Calculations on wurtzite BeSe (space group P63mc) with DFT (PBE) yield a lowest optical-branch frequency at the BZ center (negative for an imaginary mode) of 98.04 cm^-1, a direction-averaged optical dielectric constant of 6.005, a direction-averaged n(0) of 2.450 and a double refraction (n_e − n_o) of 0.031. Measurements on BeSe (F-43m) find an electronic permittivity of 6.1.

Calculations on rhombohedral Co3PtSi4 (space group R3, #146) (under +2.4% shear between [0001] and [1-100]) with DFT (PBEsol) yield a ⟨d_NN⟩ of 2.340 Å, a shortest Pt–neighbor distance in the first coordination shell of 2.406 Å and a longest Pt–neighbour distance in the first coordination sphere of 2.808 Å.

Calculations on hexagonal Li3P (biaxially strained by +3% in the (0001) plane) with PBE+D3 yield a strain-induced change in total energy of 9.835 meV/atom and an average in-plane normal stress (+ tensile, − compressive) of 3.530 GPa.

With MACE-MPA-0 (machine-learned potential), we obtain for monoclinic TiMoNi2Si4 (space group P2/m, #10) (remark: without LO-TO splitting) a highest Γ-point phonon frequency of 397 cm^-1.